First-principles data

Task: estimate the HSE06 hybrid DFT result for RbMgScCl6 [P312, #149].
Answer: calculated minimum vertical band gap 5.803 eV

Q: What does HSE06 hybrid DFT give for Ga3BNP3 [Cm, #8]?
A: The calculated minimum vertical band gap is 0.289 eV.

Q: What does r2SCAN meta-GGA give for Sc2N [P6_3mc, #186]?
A: The DOS near EF (about ±0.2 eV) is 0.704 states/eV per atom, the free-carrier plasma energy averaged over all directions is 2.942 eV, the free-carrier plasma energy in the ab plane is 3.173 eV, the Drude plasma energy ħω_p along the c axis is 2.414 eV, the bulk resistivity × MFP, directional mean is 16.36 10⁻¹⁶ Ω m² and the ab-plane ρ × λ is 14.93 10⁻¹⁶ Ω m².

Q: What does DFT-LDA give for KNa2YCl6 [R3, #146]?
A: The ΔEf is -2.24 eV per atom.

Q: What does r2SCAN meta-GGA give for ZrV2C [Cmcm, #63] (on the lattice of NbV2C)?
A: The average nearest-neighbor distance is 2.231 Å and the average Zr-site bond length (15 nearest neighbors) is 2.780 Å.

Task: estimate the DFT-LDA result for TiNi2Si2 [P4/mbm, #127] (on the lattice of MoNi2Si2).
Answer: DOS near EF (about ±0.2 eV) 0.616 states/eV per atom

Task: estimate the N12 result for MgCd3Hg2S6 [P3m1, #156].
Answer: frequency of the lowest Γ-point optical mode (negative values denote imaginary frequencies) 26.41 cm⁻¹

Task: estimate the DFT (PBEsol) result for Ca4BiTeSBr [I-4m2].
Answer: ΔEf -1.60 eV per atom

Q: What does vdW-DF-cx give for Pb2Sn3HgTe6 [Cm, #8] (remark: doubtful: it includes the strain energy of another functional's geometry)?
A: The ΔEf is -0.31 eV per atom.

Q: What does DFT (PBEsol) give for IrRuO4 [P-42_1m, #113] (2 + 2 superlattice)?
A: The ΔEf is -1.01 eV per atom.

Q: What does r2SCAN meta-GGA give for InAl3N4 [P3m1, #156] (+3% uniaxial strain along [0001])?
A: The frequency of the lowest Γ-point optical mode (negative values denote imaginary frequencies) is 98.65 cm⁻¹, the isotropic average of the lattice thermal conductivity tensor at 300 K is 93.05 W/m·K, the lattice thermal conductivity perpendicular to the c axis at 300 K is 117.2 W/m·K, the κph ∥ c at 300 K is 44.84 W/m·K and the Tr(κL)/3 at 300 K with zero isotopic mass variance is 93.56 W/m·K.

Task: estimate the r2SCAN meta-GGA result for Nb2VMo [Fm-3m, #225].
Answer: frequency of the lowest Γ-point optical mode (negative values denote imaginary frequencies) 207.8 cm⁻¹

Q: What does mBEEF give for HfTiPd2W2 [Imm2, #44] (+2.25% uniaxial strain along [010], other dimensions held)?
A: The DOS near EF (about ±0.2 eV) is 1.013 states/eV per atom, the energy difference ΔE with respect to the unstrained lattice is 8.746 meV per atom and the uniaxial stress (tension positive) is 7.015 GPa.

Q: What does r2SCANh give for HfO2 [C2/m] (on the lattice of TiO2)?
A: The calculated minimum vertical band gap is 6.220 eV.
Experiment gives unstrained HfO2 (monoclinic, P21/c) a smallest direct gap of 5.61 eV (powder, 300 K, diffuse reflectance).

Task: estimate the r2SCAN meta-GGA result for Ca4N2Se [Cmcm, #63].
Answer: ΔEf -1.32 eV per atom

Task: estimate the DD-RSH-CAM result for Al3AsSb2 [I-4m2] (-1.2% biaxial strain in the (001) plane).
Answer: calculated minimum vertical band gap 1.536 eV